Computed values

[RPBE] Co3O4 (Fd-3m): spin moment of Co = 2.19 μB [measured: ordered moment = 3.26 μB (spinel, powder, for Co, 4.2 K, neutron diffraction)]
[rVV10] C14 HfMn2 (P63/mmc): volume = 14.2 Å³ per atom [measured: volume = 14.79 Å³/atom (diffraction)]
[rVV10] C14 Fe2Ta: volume = 13.1 Å³ per atom
[B3LYP] MgO (Fm-3m): formation energy = -3.02 eV per atom [measured: formation enthalpy = -143.9 kcal/mol (rock salt)]
[HSE] half-Heusler LiPZn: lattice constant a = 5.734 Å [measured: a = 5.76 Å]
[PBE+D3] Cu3N (Pm-3m) (remark: without LO-TO splitting): highest zone-center phonon frequency = 668 cm⁻¹ [measured: Cu3N (cubic anti-ReO3, Pm-3m): highest zone-centre phonon = 629.1 cm⁻¹ (film, FTIR reflectivity and transmissivity)]
[vdW-DF2] jadarite (B3HLiNaO8Si): bulk modulus = 60 GPa
[SCAN] H3LiO6Se2 (Pc): volume = 10.7 Å³ per atom [measured: volume = 10.77 Å³/atom (diffraction)]